CaCuGe2O6 (P21/c): theory against experiment

Volume: calculated: DFT (r2SCAN) 11.74 Å³/atom; r2SCAN+U 11.75 Å³/atom | expt.: 11.74 Å³/atom (250 K, diffraction); 11.73 Å³/atom (200 K, diffraction); 11.77 Å³/atom (328 K, diffraction)